Within revPBE, neutral interstitial copper (Cu<sub>i</sub>) in cooperite (PtS) (-1% biaxial strain in the (001) plane, 32-atom supercell) is found to have a calculated largest energy gap near the Fermi level of 0.310 eV and a calculated energy separation between the highest filled and lowest empty states of 0.000 eV. Experimentally, PtS (tetragonal, B17, P42/mmc) has a band gap of 0.64 eV (polycrystal, thermal gap, p-type).

Within HSE06, YScAl<sub>2</sub>N<sub>4</sub> (P2/m) is found to have a calculated largest energy gap near the Fermi level of 1.784 eV and a calculated energy separation between the highest filled and lowest empty states of 1.784 eV.

Within AM05, a neutral O vacancy (next to 1 Si) in sillimanite (Al2SiO5) (Pnma) (32-atom cell) is found to have a calculated largest energy gap near the Fermi level of 3.717 eV and a calculated energy separation between the highest filled and lowest empty states of 3.717 eV. In the lab, undoped Al2SiO5 (Pnma) shows a band gap of 9.1 eV (single crystal, XPS valence edge plus core-level electron energy loss onset).

Within GFN1-xTB (tight binding), a substitutional gallium atom (Ga<sub>Si</sub>) in hexagonal diamond Si (1 out of 36) is found to have a calculated largest energy gap near the Fermi level of 0.364 eV and a calculated energy separation between the highest filled and lowest empty states of 0.000 eV. Measurements on undoped Si (4-layer polytype, P63/mmc) find a band gap of 1.2 eV (optical transmission).

Within GFN1-xTB (tight binding), W<sub>4</sub>SSe<sub>7</sub> (Pm) (remark: doubtful: it relaxed to a cell whose proportions differ from the given one's by over 8%) is found to have a calculated largest energy gap near the Fermi level of 1.344 eV and a calculated energy separation between the highest filled and lowest empty states of 1.344 eV.

Within PBEsol, Na2TaNbO6 (R3) is found to have a calculated largest energy gap near the Fermi level of 2.655 eV and a calculated energy separation between the highest filled and lowest empty states of 2.655 eV.

Within r2SCAN, a neutral antimony vacancy (V<sub>Sb</sub>) in AlSb (P3m1) (-0.75% biaxial strain in the (0001) plane, 36-atom supercell) is found to have a calculated largest energy gap near the Fermi level of 0.237 eV and a calculated energy separation between the highest filled and lowest empty states of 0.000 eV. As measured, undoped AlSb (phase not stated) has a band gap of 1.6 eV (indirect, approximate absorption edge, optical absorption).

Within PBE, Sn substituting for Al (6-fold site) in Al4GeO8 (C2/m) (1 in 8) is found to have a calculated largest energy gap near the Fermi level of 2.648 eV and a calculated energy separation between the highest filled and lowest empty states of 0.000 eV.

Sn<sub>3</sub>SiO<sub>8</sub> (R-3) was studied in PBE0@PBE, where its calculated largest energy gap near the Fermi level equals 3.256 eV and its calculated energy separation between the highest filled and lowest empty states equals 3.256 eV.

A neutral gallium vacancy (V<sub>Ga</sub>) (4-fold site) in Ga<sub>2</sub>Al<sub>2</sub>GeO<sub>8</sub> (Cm) (supercell size: 26 atoms) was studied in PBEsol, where its calculated largest energy gap near the Fermi level equals 2.860 eV and its calculated energy separation between the highest filled and lowest empty states equals 0.000 eV.

Oxygen at the nitrogen position (O<sub>N</sub>) (next to 1 Ga) in Sr<sub>6</sub>AlGaN<sub>6</sub> (P-6) (1 out of 12) was studied in r2SCAN, where its calculated largest energy gap near the Fermi level equals 0.673 eV and its calculated energy separation between the highest filled and lowest empty states equals 0.000 eV.

Sn<sub>2</sub>GeSiO<sub>8</sub> (Imm2) was studied in HSE06, where its calculated largest energy gap near the Fermi level equals 3.601 eV and its calculated energy separation between the highest filled and lowest empty states equals 3.601 eV.

Within HSE06@PBE, a neutral O vacancy in Ba2ZnWO6 (Fm-3m) (40-atom cell) is found to have a calculated largest energy gap near the Fermi level of 2.309 eV and a calculated energy separation between the highest filled and lowest empty states of 2.142 eV.

Within HSE06@PBE, Mg<sub>3</sub>Zn<sub>2</sub>O<sub>5</sub> (C2/m) is found to have a calculated largest energy gap near the Fermi level of 4.433 eV and a calculated energy separation between the highest filled and lowest empty states of 4.433 eV.

A neutral yttrium interstitial (Y<sub>i</sub>) in A-type Y<sub>2</sub>O<sub>3</sub> (P-3m1) (supercell size: 30 atoms) was studied in HSE06, where its calculated largest energy gap near the Fermi level equals 4.447 eV and its calculated energy separation between the highest filled and lowest empty states equals 0.000 eV. In the lab, undoped Y2O3 (Ia-3) shows a band gap of 5.6 eV (approximate value).

A neutral cesium vacancy (V<sub>Cs</sub>) in Cs<sub>2</sub>MnNiI<sub>6</sub> (P-3m1) (supercell size: 30 atoms) was studied in B3LYP (remark: doubtful), where its calculated largest energy gap near the Fermi level equals 1.727 eV.

Within r2SCAN, silicon at the tin position (Si<sub>Sn</sub>) (site 2 of 2) in ZrSn<sub>3</sub>O<sub>8</sub> (Immm) (1 out of 6) is found to have a calculated largest energy gap near the Fermi level of 2.466 eV and a calculated energy separation between the highest filled and lowest empty states of 2.466 eV.

Within HSE06@PBE, Sn<sub>2</sub>SSe<sub>3</sub> (P3m1) is found to have a calculated largest energy gap near the Fermi level of 1.218 eV and a calculated energy separation between the highest filled and lowest empty states of 1.218 eV.

Oxygen at the nitrogen position (O<sub>N</sub>) in GaN (1 out of 18) was studied in PBEsol, where its calculated largest energy gap near the Fermi level equals 1.631 eV and its calculated energy separation between the highest filled and lowest empty states equals 0.000 eV. Experiment gives undoped GaN (P63mc) a band gap of 3.4 eV (bulk).

Neutral selenium on the molybdenum site (Se<sub>Mo</sub>) (next to 3 S and 3 Se) in Mo<sub>2</sub>SSe<sub>3</sub> (P3m1) (supercell size: 24 atoms) was studied in MS2, where its calculated largest energy gap near the Fermi level equals 0.421 eV and its calculated energy separation between the highest filled and lowest empty states equals 0.000 eV.

Within HSE06+D3(BJ), a neutral O vacancy (2-fold site) in monoclinic KO3Cl (P21/m) (40-atom cell) is found to have a calculated largest energy gap near the Fermi level of 5.371 eV and a calculated energy separation between the highest filled and lowest empty states of 5.371 eV. Experiment gives undoped KO3Cl (P21/m) a band gap of 8.0 eV (reflection and photoemission yield spectra).

Chlorine at the oxygen position (Cl<sub>O</sub>) (6-fold site) in Sr<sub>2</sub>ZrTiO<sub>6</sub> (I4/m) (1 out of 24) was studied in PBEsol, where its calculated largest energy gap near the Fermi level equals 2.779 eV and its calculated energy separation between the highest filled and lowest empty states equals 0.000 eV.

Within HSEsol, HfTiO<sub>4</sub> (Cm) is found to have a calculated largest energy gap near the Fermi level of 4.610 eV and a calculated energy separation between the highest filled and lowest empty states of 4.610 eV. Measurements on HfTiO4 (orthorhombic, Pbcn) find an optical gap of 3.42 eV (film, annealed, indirect allowed transition, XPS Hf:Ti 0.38:0.62, optical absorption).

Neutral carbon on the silicon site (C<sub>Si</sub>) in SnSi<sub>4</sub>C<sub>5</sub> (I-4) (supercell size: 40 atoms) was studied in PBE, where its calculated largest energy gap near the Fermi level equals 1.628 eV and its calculated energy separation between the highest filled and lowest empty states equals 1.628 eV.

Within PBEsol, SrPbHf<sub>2</sub>O<sub>6</sub> (I-42m) is found to have a calculated largest energy gap near the Fermi level of 3.424 eV and a calculated energy separation between the highest filled and lowest empty states of 3.424 eV.

Within LDA, Al3PAsSb (P3m1) is found to have a calculated largest energy gap near the Fermi level of 0.470 eV and a calculated energy separation between the highest filled and lowest empty states of 0.470 eV.

A neutral aluminum vacancy (V<sub>Al</sub>) in famatinite-type Ga<sub>3</sub>AlAs<sub>4</sub> (supercell size: 40 atoms) was studied in RPBE+D3, where its calculated largest energy gap near the Fermi level equals 0.750 eV and its calculated energy separation between the highest filled and lowest empty states equals 0.000 eV. When Ga0.75Al0.25As (alloy, F-43m) is measured, the band gap is 1.81 eV (film, 300 K, direct, reflectivity).

Within PBE, silicon at the gallium position (Si<sub>Ga</sub>) (site 2 of 5) in Ga<sub>5</sub>AlN<sub>6</sub> (P3m1) (doped with 20% silicon) (remark: doubtful) is found to have a calculated largest energy gap near the Fermi level of 1.754 eV.

Sulfur at the chlorine position (S<sub>Cl</sub>) in LaCl<sub>3</sub> (P-3) (1 out of 18) was studied in HSE06, where its calculated largest energy gap near the Fermi level equals 2.835 eV, its calculated energy separation between the highest filled and lowest empty states equals 2.141 eV, its net spin magnetic moment per cell equals 1 μ_B and its largest single-site spin moment (m<sub>max</sub>) equals 0.512 μ_B. Measurements on undoped LaCl3 (P63/m) find an optical gap of 6.53 eV (10 K, luminescence excitation spectrum).

Within r2SCAN, a neutral Ge-on-Si antisite (site 6 of 6) in SiGe (P1) (48-atom cell) is found to have a calculated largest energy gap near the Fermi level of 0.764 eV and a calculated energy separation between the highest filled and lowest empty states of 0.764 eV. Experimentally, Si0.5Ge0.5 (alloy, amorphous) has an optical gap of 1.45 eV (film, hydrogenated a-Si,Ge:H, about 50 at.% Ge, glow discharge, Tauc plot).

Within PBEsol+D3, AgCuS (Pnma) is found to have a calculated largest energy gap near the Fermi level of 0.595 eV and a calculated energy separation between the highest filled and lowest empty states of 0.595 eV. When AgCuS (room-temperature orthorhombic (beta), Cmc21) is measured, the band gap is 1.25 eV (powder, 300 K, diffuse reflectance).

Within PBEsol, Y substituting for Hf in monoclinic HfO2 (P21/c) (25% Y) is found to have a calculated largest energy gap near the Fermi level of 4.160 eV and a calculated energy separation between the highest filled and lowest empty states of 0.000 eV. Measurements on undoped HfO2 (monoclinic, P21/c) find a band gap of 5.7 eV.